Sr3SiO (space group Imma, orthorhombic), Ge dopant on a Si site (GeSi), substituted fraction x = 1/8 | HSE06 | calculated maximum bandgap in the neighbourhood of the Fermi energy 0.604 eV | calculated ε(lowest unoccupied) − ε(highest occupied) 0.604 eV; vs lab value: undoped Sr3SiO (Pnma): band gap = 0.84 eV (powder, diffuse reflectance)
MgSc2MoO6 (space group R3, rhombohedral), neutral antisite Sc on the Mo sublattice (ScMo), supercell of 40 atoms | HSE06 | calculated maximum bandgap in the neighbourhood of the Fermi energy 2.166 eV | calculated ε(lowest unoccupied) − ε(highest occupied) 0.000 eV | total spin magnetic moment of the cell 5 Bohr magnetons | highest spin magnetic moment among all atomic sites 0.998 Bohr magnetons
In2Al3N5 (space group R3m, rhombohedral), Ga dopant on an In site (GaIn) (site 2 of 2), substituted fraction x = 1/6 | HSE06 | calculated maximum bandgap in the neighbourhood of the Fermi energy 2.376 eV | calculated ε(lowest unoccupied) − ε(highest occupied) 2.376 eV
NaC4N3 (space group P-1, triclinic), B dopant on a C site (BC) (site 2 of 4), 6.25% B substitution | HSE06 | calculated maximum bandgap in the neighbourhood of the Fermi energy 3.689 eV | calculated ε(lowest unoccupied) − ε(highest occupied) 1.056 eV | total spin magnetic moment of the cell 1 Bohr magnetons | highest spin magnetic moment among all atomic sites 0.342 Bohr magnetons
K4Ru2OCl10 (space group I4/mmm) | HSE06 (remark: doubtful: the cells may be in different spin or electronic states, so their differences needn't come from the stated change) | calculated maximum bandgap in the neighbourhood of the Fermi energy 1.637 eV | calculated ε(lowest unoccupied) − ε(highest occupied) 1.585 eV
RbTlCdSe2 (space group C2/m, monoclinic), Pb dopant on a Tl site (PbTl), 25% Pb substitution | HSE06 | calculated maximum bandgap in the neighbourhood of the Fermi energy 1.682 eV | calculated ε(lowest unoccupied) − ε(highest occupied) 0.000 eV
Pb2Sn2SeTe3 (space group R3m) | HSE06 | calculated maximum bandgap in the neighbourhood of the Fermi energy 0.711 eV | calculated ε(lowest unoccupied) − ε(highest occupied) 0.711 eV
Pb3SnS4 (space group Pm, monoclinic) | SCAN+rVV10 | calculated maximum bandgap in the neighbourhood of the Fermi energy 0.294 eV | calculated ε(lowest unoccupied) − ε(highest occupied) 0.294 eV